[mBEEF] cubic LiRhSbSc [F-43m]: directional harmonic mean hole mass ⟨1/mh*⟩⁻¹ = 0.332 m₀
[optB88-vdW] ScTiIr2 [Cmmm], on the lattice of ScHfIr2: density of electronic states g(E) within roughly 0.2 eV on either side of the Fermi level = 0.781 states/eV per atom, mean Fermi velocity ⟨vF⟩ = 3.567 10⁵ m/s
[revPBE0] Cu2GeCl6 [R-3], on the lattice of Cu2SnCl6: calculated smallest direct gap = 2.805 eV
[PBEsol] tetragonal AgPdPtTa [I-4m2]: calculated E_gap = 0.00 eV
[LDA] Sr2AuSb [P4/mmm]: density of electronic states g(E) within roughly 0.2 eV on either side of the Fermi level = 0.297 states/eV per atom, mean Fermi velocity ⟨vF⟩ = 6.505 10⁵ m/s, total energy with respect to the Fm-3m structure = 75.92 meV/atom, GH = 27.08 GPa, VRH-averaged elastic modulus E = 69.30 GPa, Poisson's ratio (Hill) = 0.280
[HSE06] tetragonal Co3Fe2Mn [P4/mmm]: C13 = 83.89 GPa, C33 = 253.8 GPa, C44 = 144.6 GPa, largest local magnetic moment (spin contribution) = 3.677 μB, Poisson's ratio (Hill) = 0.178, vL (polycrystal) = 6.097 km/s
[GAM] tetragonal CuO2Sc [P-421m] (remark: without LO-TO splitting): ω_max(Γ) = 497 cm-1
[PBEsol] tetragonal CuMo4 [I4/m] (remark: doubtful: the average over energy may be far from the value at the Fermi level itself, and can even change the other way): density of electronic states g(E) within roughly 0.2 eV on either side of the Fermi level = 0.860 states/eV per atom
[SevenNet-0 (machine-learned potential)] monoclinic Ba2In2O6Sr [C2/m] (remark: without LO-TO splitting): ω_max(Γ) = 604 cm-1
[ωB97X] trigonal CoCs2FS2 [P-3m1]: volume = 22.4 A^3/atom
[PBEsol] SrBe2As2 [I4/mmm]: ΔHf = -0.62 eV/atom
[HSE12] rhombohedral Hf2In2N [R-3m], at a pressure of 4 GPa: volume = 18.1 A^3/atom
[LDA] alpha-divanadium pentoxide, (001) in-plane biaxial strain of +0.5%: calculated smallest direct gap = 2.017 eV [expt.: unstrained V2O5 (Pmmn): smallest direct gap = 2.3 eV (powder, diffuse reflectance)]
[LDA] orthorhombic Nb2Ti [Cmcm]: density of electronic states g(E) within roughly 0.2 eV on either side of the Fermi level = 1.507 states/eV per atom
[PBEsol] tetragonal H4MgNa2 [I4/mmm] (remark: doubtful): conduction-band effective mass = 0.57 m₀
[HSE06] ScCuS2 [R-3m]: calculated E_gap = 2.33 eV [expt.: ScCuS2 (P3m1): band gap = 2.05 eV (powder, diffuse reflection spectroscopy)]
[r2SCAN] cubic Ag2CaLa [Fm-3m]: ΔHf = -0.30 eV/atom
[HSE06] Na2YBiO4 [P2/m]: calculated E_gap = 3.11 eV
[PET-OMAD-S (machine-learned potential)] orthorhombic PdYZn [Cmcm]: volume = 18.9 A^3/atom
[TM] orthorhombic AlCuHg2S2Se2 [Fmm2]: excess enthalpy over a mechanical mixture of I-42m CuHg2AlS4 and I-42m CuHg2AlSe4 = 5.533 meV/atom
[SevenNet-0 (machine-learned potential)] RbBrF2 [P63/mmc], -1% biaxial strain in the (0001) plane (remark: without LO-TO splitting): ω_max(Γ) = 429 cm-1
[PBEsol] AgCuBi [I4mm], on the lattice of AgCuIn: density of electronic states g(E) within roughly 0.2 eV on either side of the Fermi level = 0.322 states/eV per atom, mean Fermi velocity ⟨vF⟩ = 9.997 10⁵ m/s
[HSE06] orthorhombic Ca2O3Sr [Immm]: calculated E_gap = 4.17 eV
[r2SCAN] tetragonal GeSiTi2Zr2 [P4mm]: intraband plasma frequency ωp (isotropic average) = 3.579 eV, basal-plane Drude plasma energy ħω_p = 3.789 eV, c-axis Drude plasma frequency = 3.116 eV, directionally averaged resistivity–mean free path product = 15.25 10⁻¹⁶ Ω m², bulk resistivity × MFP, basal plane = 13.89 10⁻¹⁶ Ω m², ρλ product along [001] = 18.99 10⁻¹⁶ Ω m²
[HSE06] monoclinic As3Ba5I3Ra [Cm]: ΔHf = -1.69 eV/atom
[r2SCAN] BaPdBiO6 [P312]: softest optical mode frequency at q = 0 (negative if unstable) = 88.51 cm-1
[r2SCAN] MnAsSe4 [P-1]: density of electronic states g(E) within roughly 0.4 eV on either side of the Fermi level = 0.307 states/eV per atom, spin polarization P close to the Fermi level = 11.86 %, largest local magnetic moment (spin contribution) = 3.156 μB
[r2SCAN] monoclinic Hg2Mg4SSe4Te [Cm]: volume = 27.7 A^3/atom
[PBEsol] rhombohedral Al2Ca3Te6 [R3]: softest optical mode frequency at q = 0 (negative if unstable) = 37.92 cm-1
[r2SCAN] CdCu [P-6m2] (remark: doubtful): volume = 16.1 A^3/atom
[rVV10] B6P5N [P-62m]: ΔHf = -0.12 eV/atom
[r2SCAN] monoclinic AsGa4NP2 [Cm], (001) in-plane biaxial strain of +1.2%: softest optical mode frequency at q = 0 (negative if unstable) = 80.53 cm-1